DFT results

CuPt-type AgPt by vdW-DF3-opt1 => volume per atom 15.8 Å^3/atom
ZnPbSe2, free-standing 2D crystal by DFT-PBEsol => calculated direct band gap 0.671 eV
Fe3TiHfAs2 (space group R3m), periodic 1/1 multilayer by DFT-r2SCAN => electron band mass 1.31 m_e
ZrHfTeSe (space group Pm), periodic 1/1 multilayer by LAK => density of electronic states g(E) within roughly 0.4 eV on either side of the Fermi level 0.341 states/eV per atom
NbSeSH (space group R3m), periodic 1/1 multilayer by rVV10 => elastic constant C33 52.77 GPa, elastic constant C44 13.71 GPa, maximum phonon frequency at Γ (simulation cell) 1258 cm^-1, ν (Hill average) 0.250
Cu3AsSe2S2 (space group Cmm2), periodic 1/1 multilayer by DFT-HSE06 (remark: doubtful: it includes the strain energy of another functional's geometry) => formation energy per atom -0.22 eV per atom
AlTiW2Ta4 (space group P4/mmm), periodic 1/1 multilayer by DFT (LDA) => density of electronic states g(E) within roughly 0.4 eV on either side of the Fermi level 0.909 states/eV per atom
Ga3AgAsPSe2 (space group Pm), periodic 2/2 multilayer by PET-MAD-S 1.6 (machine-learned potential) => volume per atom 23.2 Å^3/atom
BiAl2Rb2AsH2 (space group Pm), periodic 3/3 multilayer by DFT-HSE06 => mean Bi–neighbor distance (3 nearest neighbors) 2.756 angstrom, mean As–neighbor distance (3 nearest neighbors) 2.502 angstrom
PdIrHf2Si2 (space group P21/c), periodic 2/2 multilayer by vdW-DF3-opt2 => density of electronic states g(E) within roughly 0.4 eV on either side of the Fermi level 0.465 states/eV per atom
B19 AuTi by DFT-HSE06 (remark: doubtful) => bulk modulus K 143 GPa
MnCuNaTe2 (space group P3m1) by DFT-PBEsol => bulk modulus K 34 GPa
Ba2MoWO8 (space group P2/c), 2 + 2 superlattice by DFT-PBEsol => formation energy per atom -2.63 eV per atom
CoRhPtW (space group Pma2), periodic 2/2 multilayer by DFT-HSE06 (remark: doubtful: it includes the strain energy of another functional's geometry) => formation energy per atom -0.22 eV per atom
Zn5CdS6 (space group R3) by CAM-B3LYP => calculated electronic band gap 5.83 eV
Ti2Cu5Ni5 (space group Pmmm), 1 + 1 superlattice by DFT-r2SCAN => mean Cu–neighbor distance (12 nearest neighbors) 2.543 angstrom
Ge3SSeTe (space group Imm2) by SG4 (remark: doubtful: it relaxed to a cell whose proportions differ from the given one's by over 8%) => formation energy per atom -0.17 eV per atom
Ni3GaTe2, sheet by PBEsol+DMFT => calculated electronic band gap 0.00 eV
Zr4SiGe (space group P4/nbm), periodic 1/1 multilayer by DFT-r2SCAN => formation energy per atom -0.83 eV per atom
BiMgBaH (space group P4/nmm) by DD-r2SCANH => calculated electronic band gap 1.44 eV
Ca4AgAuN2 (space group Amm2), 1 + 1 superlattice by PET-OMAD-S (machine-learned potential) => volume per atom 19.3 Å^3/atom
GaInAg2Pt4 (space group P4/mmm), periodic 1/1 multilayer by v2-sregTM => calculated electronic band gap 0.00 eV
davemaoite (CaSiO3) (space group Pm-3m) by AFQMC => volume per atom 9.1 Å^3/atom; vs experiment: CaSiO3 (P-1): volume 13.36 Å³/atom (diffraction)
ZrCeS4 (space group P4/nmm), periodic 2/2 multilayer by DFT-r2SCAN => median optical transition energy 2.804 eV
B1 CdO by DFT-r2SCAN => volume per atom 13.0 Å^3/atom; vs experiment: volume 12.94 Å³/atom (diffraction)
VSe2 (space group P-3m1) by r2SCAN+D3(BJ) => density of electronic states g(E) within roughly 0.4 eV on either side of the Fermi level 0.586 states/eV per atom, electron spin polarization in an energy window around EF 78.19 %, largest local magnetic moment (spin contribution) 1.319 Bohr magnetons
TiHfCl6 (space group P-31m) by EV93 (remark: doubtful: the k-mesh, or the interpolation on it, may be too coarse) => magnetic moment 0.07 μB/atom
Sn4Au4LaSr (space group P4mm), periodic 1/1 multilayer by PET-MAD-S 1.6 (machine-learned potential) => volume per atom 24.7 Å^3/atom
TaNbRu2Co2Al2 (space group P-4m2), 2 + 2 superlattice by SOGGA => density of electronic states g(E) within roughly 0.4 eV on either side of the Fermi level 0.602 states/eV per atom, electron spin polarization in an energy window around EF 42.12 %, largest local magnetic moment (spin contribution) 0.877 Bohr magnetons
NbSeS (space group P3m1), periodic 1/1 multilayer by OFR2 => density of electronic states g(E) within roughly 0.4 eV on either side of the Fermi level 0.552 states/eV per atom
GaZr2C (space group R3m) by SG4 (remark: doubtful: it includes the strain energy of another functional's geometry) => formation energy per atom -0.78 eV per atom
ZnCoFeSi (space group Pmma), periodic 2/2 multilayer by DFT-r2SCAN => magnetic moment 0.58 μB/atom